{"compound": "KY2ThSb2Te2", "space_group": "R3m", "method": "r2SCAN+rVV10", "volume [Å³/atom]": 33}
{"compound": "NiV2O6", "space_group": "Pbcn", "method": "HSEsol", "volume [Å³/atom]": 13, "experimental value": "NiV2O6 (P-1): volume = 10.88 Å³/atom (diffraction)"}
{"compound": "TaNbV16N18", "space_group": "P-6m2", "method": "PBEsol", "volume [Å³/atom]": 9}
{"compound": "Bi10MnTe7", "space_group": "C2/m", "method": "r2SCAN+rVV10", "volume [Å³/atom]": 34}
{"compound": "Cu2Ti4O9", "space_group": "P-1", "system": "NM calculation", "method": "r²SCAN", "volume [Å³/atom]": 12}
{"compound": "Zn2ScTe4", "space_group": "P-3m1", "method": "r2SCAN+rVV10", "volume [Å³/atom]": 29}
{"compound": "Y3RuO7", "space_group": "C2221", "method": "r²SCAN", "volume [Å³/atom]": 13}
{"compound": "W3Ge", "space_group": "I4/mmm", "method": "r2SCAN+rVV10", "volume [Å³/atom]": 16}